First-principles data

Formula & Space group & Case & experiment & Functional & Remark & Result \\
\hline
CsRbSc$_2$Se$_4$ & C2/m & -1.5% uniaxial strain along [001], other dimensions held & - & GGA-PBE & doubtful & electron effective mass m* 0.62 m0 \\
Ba$_2$ScNbO$_6$ & P4/mmm & - & - & r²SCAN & doubtful & hole effective mass (harmonic mean over directions) 1.653 m0 \\
rock-salt CdSe & - & - & CdSe (P63mc): volume = 28.05 Å³/atom (diffraction) & GGA-PBE & - & volume 23.5 A^3/atom \\
TiSn$_3$Se$_8$ & P-3m1 & +2% uniaxial strain along [1-100] & - & PBE+D3(BJ) & - & unit-cell edge length a 3.819 Å; c 23.64 Å; theoretical density 5.828 g/cm3; mean nearest-neighbour distance 2.685 Å; shortest bond length from Ti to its first coordination sphere 2.604 Å; longest Ti–neighbour distance in the first coordination sphere 2.627 Å \\
ordered Ta$_{0.5}$Nb$_{0.5}$P & Imm2 & - & - & PET-MAD-S 1.6 (machine-learned potential) & without LO-TO splitting & ω$_{max}$(Γ) 367 cm^-1 \\
Ni$_4$AuCuSn$_2$ & Amm2 & - & - & GGA-PBEsol & - & electronic DOS in a window of about ±0.2 eV centered on the Fermi energy 0.585 states/eV per atom \\
TeP2 & P63/mmc & on the lattice of WP2 & - & GGA-PBE & - & electronic DOS in a window of about ±0.2 eV centered on the Fermi energy 0.463 states/eV per atom \\
In$_2$GaAlN$_4$ & Cm & +1.5% uniaxial strain along [100] & - & GGA-PBEsol & - & hole effective mass (harmonic mean over directions) 0.205 m0; strain energy per atom 2.272 meV atom⁻¹; axial stress under uniaxial loading (tensile positive) 3.977 GPa \\
LaNdCuO$_4$ & I4mm & - & - & GGA-PBE & - & electronic DOS in a window of about ±0.2 eV centered on the Fermi energy 0.806 states/eV per atom; near-E$_F$ spin polarization 89.53 %; maximum site-projected spin moment 2.670 Bohr magnetons \\
Li$_2$TiO$_3$ & Immm & - & - & GGA-PBEsol & - & calculated bandgap energy 2.10 eV \\
Li$_2$TaPO$_6$ & R3 & - & - & CHGNet 0.3.0+D3(BJ) (machine-learned potential) & without LO-TO splitting & ω$_{max}$(Γ) 815 cm^-1 \\
KNaSe & P4/nmm & on the lattice of NaAgSe & - & LDA (VWN) & - & electron effective mass m* 0.29 m0 \\
AlAs & - & - & electron mass = 0.71 m_e (density-of-states, X minimum) & DFT-LDA & - & electron effective mass m* 0.31 m0 \\
ZrNb$_3$O$_8$ & Cmmm & - & - & revPBE & - & calculated bandgap energy 0.00 eV \\
ordered Ge$_{0.5}$Si$_{0.5}$O$_2$ & Cmmm & +1.2% uniaxial strain along [001] & - & MACE-MPA-0 (machine-learned potential) & - & strain energy per atom 1.866 meV atom⁻¹; axial stress under uniaxial loading (tensile positive) 5.542 GPa \\
VSeTe & - & isolated sheet, +1% uniaxial strain along a shortest lattice vector & - & GGA-PBEsol & doubtful: the gap is so narrow that the bands may be inverted & electron effective mass m* 0.47 m0 \\